First-principles data

CaPt2Y [Fm-3m, cubic] by HSE06 -> average volume per atom 20.9 Å³/atom
As2Ga5P2Sb [R3m, rhombohedral] by GFN1-xTB (tight binding) -> average volume per atom 24.3 Å³/atom
InNiRhSc [Imm2, orthorhombic] by SevenNet-l3i5 (machine-learned potential) (remark: doubtful) -> average volume per atom 16.3 Å³/atom
Zn2Cd4SeTe5 [P3m1], -1.5% biaxial strain in the (0001) plane by CHGNet 0.3.0 (machine-learned potential) -> average volume per atom 32.5 Å³/atom
Ir3InAl2 [P4/mmm] by PBEsol -> average volume per atom 14.5 Å³/atom
Ru3CuSi2 [P4/mmm] by PBEsol -> average volume per atom 12.4 Å³/atom
AgRh2Ru3 [P3m1, trigonal] by PBEsol -> average volume per atom 13.9 Å³/atom
RuIr2 [I4/mmm] by r2SCAN -> average volume per atom 14.0 Å³/atom
In4Te3 [R-3m, rhombohedral] by PET-OMAD-S (machine-learned potential) -> average volume per atom 29.2 Å³/atom; vs measured: In4Te3 (Pnnm): volume = 31.62 Å³/atom (diffraction)
IrNaS2 [R-3m, rhombohedral] by WC -> average volume per atom 17.6 Å³/atom
Al6AsN5 [P31m, trigonal] by r2SCAN -> average volume per atom 11.9 Å³/atom
Ta3Co2Rh3 [Cmmm] by r²SCAN+rVV10 -> average volume per atom 14.2 Å³/atom
CoSi [Pnma, orthorhombic] by PBEsol -> average volume per atom 11.3 Å³/atom
CoSc4 [I4/m, tetragonal], biaxial ε∥ = +1%, (100) plane by HSE06 -> average volume per atom 21.0 Å³/atom
SrBi2O6 [P-31m], +1.5% biaxial strain in the (10-10) plane by r2SCAN -> average volume per atom 16.3 Å³/atom; vs measured: unstrained SrBi2O6 (P-31m): volume = 15.77 Å³/atom (diffraction)
Ca6Se8Zr [Fm-3m, cubic], biaxial ε∥ = -1.5%, (001) plane by PET-MAD-S 1.6 (machine-learned potential) -> average volume per atom 26.7 Å³/atom